In the lab, BN (hexagonal (layered), P63/mmc) shows a smallest direct gap of 6.42 eV (film, 300 K, photocurrent excitation spectroscopy). According to BLYP, BN in F-43m (+2% biaxial strain in the (001) plane) has a theoretical smallest direct gap of 8.353 eV.